DFT results

Formula & Symmetry & Functional & Formation energy from the elements [eV/atom] & observed \\
\hline
Sr2MgWO6 & I4/m & r2SCAN+rVV10 & -3.08 & - \\
beta-Si3N4 & P63/m & HSE06 & -1.19 & formation enthalpy -828 kJ/mol (powder, 298.15 K, fluorine combustion calorimetry) \\
La4Ir9B2 & P-3m1 & r2SCAN+rVV10 & -0.75 & - \\
Mg2FeRu(P2O7)2 & P-1 & r2SCAN+D4 & -2.32 & - \\
Lu4Cu3Ag & Im-3m & r²SCAN & -0.27 & - \\
pyrochlore Tl2Ru2O7 & - & r²SCAN & -1.04 & - \\
SrCa2(OH)F5 & R-3m & r²SCAN & -3.67 & - \\
RbLiCeO3 & Cmcm & r²SCAN & -2.72 & - \\